According to DFT-LDA, a neutral vacant nickel site (next to 6 Al and 6 Ni) in Ni2CuAl4 in #160 (28-atom supercell, elemental reference states) (remark: doubtful: it includes the strain energy of another functional's geometry) has a formation energy E_f of 1.68 eV.

At the r2SCAN+D3(BJ)-ATM level, a neutral vacant scandium site (site 3 of 3) in Sc8C5 in #12 (26-atom supercell, Sc-rich conditions) shows a formation energy E_f of 4.55 eV.

At the SCAN0 level, a substitutional indium impurity at the silicon site in Li4Ca2MgSi2N6 in #12 (1/4 substitution) shows a calculated width of the largest electronic gap close to E_F of 3.247 eV, a calculated highest occupied to lowest unoccupied eigenvalue gap of 1.054 eV, a net spin magnetization integrated over the cell of 1 μ_B and a maximum local spin moment of 0.426 μ_B.

According to SevenNet-0 (machine-learned potential), the (100) surface of CaScTiPt2 in #119 (slab thickness = 8.7 Å) has a surface energy σ of 0.85 J/m².

According to r2SCAN+rVV10, a substitutional manganese impurity at the cobalt site in CoCu2Al2 in #107 (1/5 substitution) has an average DOS within approximately ±0.4 eV of the Fermi level of 0.391 states/eV per atom, a degree of spin polarisation around E_F of -21.59 %, a net spin magnetization integrated over the cell of 7.031 μ_B and a maximum local spin moment of 3.530 μ_B.

According to r2SCAN+D3(BJ)-ATM+SOC, the (110) surface of cesium hexafluorotitanate (Cs2TiF6) in #225 (slab thickness = 12.7 Å) has a conduction band minimum below the vacuum level of 3.33 eV.

At the r2SCAN+rVV10 level, a substitutional arsenic impurity at the chromium site in rock-salt chromium nitride in #225 (1/16 substitution) (remark: not the ground state) shows an average DOS within approximately ±0.4 eV of the Fermi level of 0.191 states/eV per atom, a degree of spin polarisation around E_F of 40.79 %, a net spin magnetization integrated over the cell of 43.41 μ_B and a maximum local spin moment of 2.601 μ_B.

At the r2SCAN meta-GGA level, In2Al2NAs3 in #38 shows a cell length a of 4.012 Å, a b-axis lattice constant of 7.857 Å and a lattice parameter c of 11.04 Å.

According to AM05, Sn3Ge4Se2Te5 in Cm has a calculated highest occupied to lowest unoccupied eigenvalue gap of 0.123 eV.

According to r2SCAN+rVV10, a substitutional zinc impurity at the tin site in Sc5Ga2Sn in #69 (1/4 substitution) has an energy of substitution of 1.67 eV.

According to r2SCAN meta-GGA, Y4InGaO in Pm has a formation energy of -1.34 eV atom⁻¹.

According to vdW-DF3-opt1, ScTiNi6 in #123 has an average DOS within approximately ±0.4 eV of the Fermi level of 0.800 states/eV per atom.

According to DFT (PBEsol), the (100) surface of Ba4Bi2O in #107 (slab thickness = 5.2 Å) has a surface energy σ of 0.43 J/m².

According to SOGGA11, MgSc4Ag5 in #123 has an average DOS within approximately ±0.4 eV of the Fermi level of 0.791 states/eV per atom.

At the SCAN+rVV10 level, the (10-10) surface of iron (Fe) in #191 (slab thickness = 7.8 Å) (remark: doubtful) shows a net magnetic moment μ of 2.69 μB per atom.

According to r2SCAN meta-GGA, AuAg4In in #12 has a volume per atom of 18.0 A^3/atom.

At the TASK level, the (010) surface of InAlTe3 in #9 (slab thickness = 19.3 Å) shows a conduction band minimum below the vacuum level of 3.80 eV.

According to vdW-DF3-opt2, the (001) surface of ZrPtGa2 in #62 (slab thickness = 9.8 Å) (remark: doubtful: it includes the strain energy of another functional's geometry) has a surface energy σ of 1.99 J/m².

At the DFT-LDA level, Hf2SiGeO8 in I-4m2 shows a formation energy of -3.30 eV atom⁻¹.

At the DFT (PBEsol) level, C substituting for As in Cd2Ge2P3As in C2 (1 in 4) shows a calculated width of the largest electronic gap close to E_F of 0.650 eV and a calculated highest occupied to lowest unoccupied eigenvalue gap of 0.000 eV.

At the DFT (PBEsol) level, a neutral nitrogen interstitial in cubic ceria (simulation box of 24 atoms) shows a calculated width of the largest electronic gap close to E_F of 1.511 eV and a calculated highest occupied to lowest unoccupied eigenvalue gap of 0.000 eV. Experiment gives undoped CeO2 (fluorite, Fm-3m) a band gap of 3.23 eV (diffuse reflectance).

According to r2SCAN meta-GGA, neutral antisite indium on the phosphorus sublattice (site 1 of 7) in In3Ga5P7As in #25 (simulation box of 32 atoms) (remark: doubtful) has a net spin magnetization integrated over the cell of 0.222 μ_B and a maximum local spin moment of 0.030 μ_B.

At the r2SCAN+D3(BJ)-ATM level, CsAu2F7 in #15 shows a volume per atom of 18.5 A^3/atom.

At the vdW-DF2 level, Ag7AuSn in #44 shows an average DOS within approximately ±0.4 eV of the Fermi level of 0.293 states/eV per atom and an energy relative to the composition-weighted average of Au8Sn and Ag8Sn in their I4/mmm forms of -16.62 meV atom⁻¹.

At the HSE06+D3 level, a two-dimensional crystal of Sn2TeS6 in #162 (1 ML) shows an average nearest-neighbor distance of 2.572 Å, a distance between the outermost atomic planes of 2.945 Å and a cell length a of 6.398 Å.

According to PET-OMat-S (machine-learned potential), Zr6B3N2 in #12 has a volume per atom of 14.8 A^3/atom.

At the r2SCAN meta-GGA level, the (100) surface of BaSrRhO3 in #12 (slab thickness = 13.0 Å) shows a surface energy σ of 0.62 J/m².

At the r2SCAN meta-GGA level, a neutral vacant oxygen site (site 2 of 3) in lead metastannate (PbSnO3) in #15 (40-atom supercell, elemental reference states) shows a formation energy E_f of 3.74 eV.

According to HSE06+D3(BJ), WMo2VS8 in P3m1 has a maximum local spin moment of 1.165 μ_B.

According to HSE06 hybrid DFT, BaSr4La in Amm2 has a calculated band-gap energy of 0.00 eV.

According to r2SCAN meta-GGA, the (010) surface of Sc2TiO5 in #63 (slab thickness = 10.2 Å) has a calculated band-gap energy of 3.59 eV.

According to DFT (PBEsol), Sc4Ta2BC3 in #1 has a speed of sound (longitudinal, polycrystalline) of 6.350 km/s, a polycrystalline shear wave velocity of 3.848 km/s and a Debye temperature from elastic constants of 518.1 K.